Calculated properties

In experiments on LiCuO (I4/mmm), the volume is 11.50 Å³/atom (diffraction).
Q: What does PW91 give for LiCuO (No. 139)?
A: The volume is 11.8 Å³ per atom.

Task: estimate the PBE result for ZnSnO3 (R3c) (-3.6% biaxial strain in the (0001) plane).
Answer: volume 11.3 Å³ per atom

Q: What does PET-MAD-S 1.6 (machine-learned potential) give for GaAlN2 (No. 156)?
A: The volume is 10.9 Å³ per atom.

Task: estimate the r2SCAN result for NaSn5 (No. 113).
Answer: volume 29.9 Å³ per atom

As measured, CrO2 (P42/mnm) has a volume of 9.50 Å³/atom (diffraction).
Q: What does PBEsol give for fluorite-type CrO2 (No. 225)?
A: The volume is 8.4 Å³ per atom.

Q: What does SevenNet-l3i5 (machine-learned potential) give for MoAl2 (No. 225)?
A: The volume is 19.2 Å³ per atom.

Q: What does PBEsol give for Cu2CdWO4 (No. 107) (at 8 GPa)?
A: The volume is 12.1 Å³ per atom.

Task: estimate the PBEsol result for B6N3AsP2 (No. 8) (+1% biaxial strain in the (001) plane).
Answer: volume 9.0 Å³ per atom

Task: estimate the PBE result for MnFe2 (No. 164) (+0.75% biaxial strain in the (10-10) plane).
Answer: volume 11.4 Å³ per atom

Task: estimate the PBE result for LuCu6Al6 (No. 71) (+1.6% biaxial strain in the (001) plane).
Answer: volume 14.9 Å³ per atom

Task: estimate the PBEsol result for TaMo (Cmmm).
Answer: volume 16.4 Å³ per atom

Q: What does MACE-MPA-0+D3(BJ) (machine-learned potential) give for WMoS3Se (No. 156) (-0.5% biaxial strain in the (0001) plane)?
A: The volume is 18.3 Å³ per atom.

Task: estimate the PET-OMAD-S+D3(BJ) (machine-learned potential) result for Mo2SSe3 (No. 156).
Answer: volume 18.0 Å³ per atom

Q: What does PBEsol give for WTiCN (No. 164) (+0.75% biaxial strain in the (0001) plane)?
A: The volume is 10.2 Å³ per atom.

Experimentally, SiC (R3m) has a volume of 10.34 Å³/atom (diffraction).
Q: What does MACE-MPA-0 (machine-learned potential) give for SiC (No. 156) (remark: doubtful: it relaxed to a cell whose proportions differ from the given one's by over 8%)?
A: The volume is 10.3 Å³ per atom.

Q: What does PBE give for LaH2F (P6/mmm) (-1% uniaxial strain along [11-20])?
A: The volume is 17.5 Å³ per atom.

Task: estimate the PBEsol result for PtPdGe2 (No. 4).
Answer: volume 15.7 Å³ per atom

Task: estimate the LDA result for Ca2AlTaO6 (No. 87) (at 4 GPa).
Answer: volume 10.6 Å³ per atom

Q: What does r2SCAN give for Sn2SiGe3 (No. 8)?
A: The volume is 26.1 Å³ per atom.

In the lab, unstrained LiH (Fm-3m) shows a volume of 8.45 Å³/atom (diffraction).
Task: estimate the MACE-MPA-0 (machine-learned potential) result for LiH (No. 225) (-3% uniaxial strain along [110]).
Answer: volume 7.8 Å³ per atom

Task: estimate the Stillinger-Weber (force field) result for CdHgSSe (P3m1).
Answer: volume 26.4 Å³ per atom

Task: estimate the vdW-DF2 result for WSeTe (No. 187).
Answer: volume 26.8 Å³ per atom

Q: What does LDA give for HfC (P63mc)?
A: The volume is 13.9 Å³ per atom.

Q: What does PBE give for Ir2NiCu (No. 139)?
A: The volume is 13.1 Å³ per atom.